First-principles data

| Formula | Symmetry | System | Theory | Remark | Volume [Å³/atom] | lab value |
|---|---|---|---|---|---|---|
| Sn4C3Ge | P3m1 | at 2 GPa | DFT-LDA | - | 18.0 | - |
| orthorhombic tridymite (silicon(IV) oxide) | C2221 | (100)-plane biaxial strain: +1% | PET-OMAD-S (machine-learned potential) | - | 15.7 | unstrained SiO2 (C2221): volume 15.08 Å³/atom (diffraction) |
| delafossite copper(I) gallium oxide | - | - | r²SCAN | - | 10.9 | volume 11.32 Å³/atom (diffraction) |
| Al1 As4 In5 N2 | Pmm2 | - | GGA-PBEsol | - | 22.1 | - |
| hcp molybdenum | - | - | GGA-PBE | - | 16.1 | Mo (Im-3m): volume 15.59 Å³/atom (diffraction) |
| Al4 Co2 Ir1 Ni1 | Pmmm | - | r²SCAN | doubtful | 12.1 | - |
| O3 Ru1 Ti1 | R3c | (0001)-plane biaxial strain: -2% | r²SCAN | - | 10.1 | - |
| C1 N2 V1 W2 | Cm | (010)-plane biaxial strain: -3% | GGA-PBEsol | - | 9.2 | - |